Simulation summary

Formula, Symmetry, System, experimental value, Functional, Remark, Result
HfTe2, P63mc, +2% biaxial strain in the (0001) plane, -, optB88-vdW, -, V/N 33 Å^3/atom
WPd₄, "I4/mmm, No. 139", -, -, PBEsol, without LO-TO splitting, maximum zone-center phonon frequency (no LO-TO splitting) 213 cm-1
Ga3B2NAs4, R3m, on the lattice of Ga3B2NP4, -, optB86b-vdW, -, calculated band-gap energy 0.0 eV
Ca₃In₂O₆, "I4/mmm, No. 139", -, -, r²SCAN, doubtful: two programs disagree under PBEsol, signed birefringence (nε − nω) -0.049
cubic Ca₂Sn, "Fm3̄m, No. 225", -, -, PET-OMat-S (machine-learned potential), -, V/N 36 Å^3/atom
ordered SrSe₀.₂₅S₀.₇₅, "Cmmm, No. 65", -, -, HISS+SOC, -, transverse elastic wave velocity in the polycrystal 2.976 km/s; Debye temperature (elastic) 322.6 K
MgGa₂O₄, "Cmcm, No. 63", in the unit cell of MgAl₂O₄, "unstrained MgGa2O4 (alloy, Fd-3m): highest zone-centre phonon 752.2 cm⁻¹ (Raman)", PBEsol, without LO-TO splitting, maximum zone-center phonon frequency (no LO-TO splitting) 783 cm-1
ZrRuGa, "P6̄2m, No. 189", -, -, WC, -, density of electronic states g(E) within roughly 0.2 eV on either side of the Fermi level 0.300 states/eV per atom